DFT results

scandium(III) telluride (Sc2Te3) (No. 70) was studied in DFT (PBEsol), where its cell volume per atom equals 28.6 Å³ per atom. As measured, it has a volume of 29.41 Å³/atom (298 K, diffraction).
Within r2SCAN meta-GGA, RhAgCu5Al (No. 25) (+2.25% shear strain between [010] and [001]) is found to have a DOS near EF (about ±0.2 eV) of 0.377 states/eV per atom, a strain-induced change in total energy of 1.025 meV per atom and a shearing stress of 1.147 GPa.
Within evGW0@r2SCAN, cubic cadmium selenide (No. 216) is found to have a calculated Eg (direct) of 1.645 eV. In the lab, it shows a band gap of 1.7 eV (sphalerite, 300 K, direct).
Within r2SCAN meta-GGA, HCoOCl (P63mc) (spins parallel) is found to have a net magnetization of 0.75 μB per atom.
Within DFT (PBEsol), CuSn2Te3 (Immm) is found to have a DOS near EF (about ±0.2 eV) of 0.377 states/eV per atom.
Mn2FeZnC (No. 123) was studied in PET-OMat-S (machine-learned potential), where its elastic stiffness coefficient c44 equals 59.10 GPa, its isotropic Poisson ratio (VRH) equals 0.295, its longitudinal sound velocity vl (polycrystalline) equals 5.772 km/s, its shear sound speed (polycrystalline) equals 3.113 km/s and its Debye temperature from elastic constants equals 464.2 K.
Within r2SCAN meta-GGA, NdZnIn3 (No. 107) (remark: doubtful: it includes the strain energy of another functional's geometry) is found to have a formation enthalpy of -0.42 eV/atom.
ordered AlAs0.8Sb0.2 (No. 44) was studied in DFT-LDA, where its calculated band gap equals 0.78 eV.
tetragonal scheelite bismuth vanadate (-0.8% biaxial strain in the (001) plane) was studied in DFT (PBEsol), where its average electron effective mass equals 1.02 m_e.
Mg2Co2Si (P4/mbm) was studied in SevenNet-l3i5 (machine-learned potential), where its bulk modulus equals 104 GPa.
AgInGa5 (No. 123) (-2.4% biaxial strain in the (110) plane) was studied in r2SCAN+SOC, where its DOS near EF (about ±0.2 eV) equals 0.384 states/eV per atom, its strain-induced change in total energy equals 2.015 meV per atom and its direction-averaged in-plane stress σip (positive for tension) equals -0.804 GPa.
Ru2CuAl (No. 123) was studied in DFT-LDA (remark: doubtful), where its mean Fermi speed equals 4.003 10⁵ m/s.
FeV2S4 (C2/m) was studied in HSE06 hybrid DFT (remark: doubtful: the cell isn't fully relaxed), where its largest local spin magnetic moment μ_spin equals 3.589 μB.
TaCo (P4/mmm) was studied in HLE17 (remark: not the ground state), where its net magnetization equals 0.93 μB per atom.
Within N12, Hf2CN (No. 12) is found to have a cell volume per atom of 11.6 Å³ per atom.
Within r2SCAN meta-GGA, BaSiO3 (P212121) (at 1.5 GPa) is found to have an a-axis length of 4.563 Å, a lattice parameter b of 5.585 Å, a lattice constant c of 12.31 Å, a theoretical density of 4.517 g/cm3, a nearest-neighbor distance averaged over all atoms of 1.814 Å and a minimum first-shell coordination distance d_min of Ba of 2.604 Å. As measured, BaSiO3 (P212121) has a = 4.58, b = 5.611, c = 12.431 Å (XRD, on the paper's own axes). As measured, BaSiO3 (P212121) at ambient pressure has a density of 4.4 g/cm³.
Within PET-OMat-S (machine-learned potential), Pt5CuAl4 (No. 123) is found to have an elastic stiffness coefficient c44 of 70.60 GPa and an isotropic Poisson ratio (VRH) of 0.398.
MgPb4S3Se2 (No. 139) was studied in r2SCAN meta-GGA, where its average electron effective mass equals 0.32 m_e.
Within r2SCAN meta-GGA, Al3Sb2As (No. 63) (-2.4% uniaxial strain along [001]) is found to have a distance from arsenic to the furthest atom in its first coordination sphere of 2.758 Å and a strain averaged over the two transverse directions of 0.716 %.
Within DFT (PBEsol), TiFePtZn (No. 216) is found to have a cell volume per atom of 13.2 Å³ per atom.
Within r2SCAN+rVV10, SnMgSeTe (No. 186) is found to have a cell volume per atom of 31.2 Å³ per atom.
CsVAs2O7 (No. 5) was studied in PET-OMat-S (machine-learned potential), where its cell volume per atom equals 20.0 Å³ per atom.
Within HSE06 hybrid DFT, W7O6F30 (R-3) (on the lattice of Te7O6F30) is found to have a calculated Eg (direct) of 4.619 eV.
Within HISS, BaNiGe2 (No. 63) (on the lattice of BaNiSn2) is found to have a calculated band gap of 0.00 eV.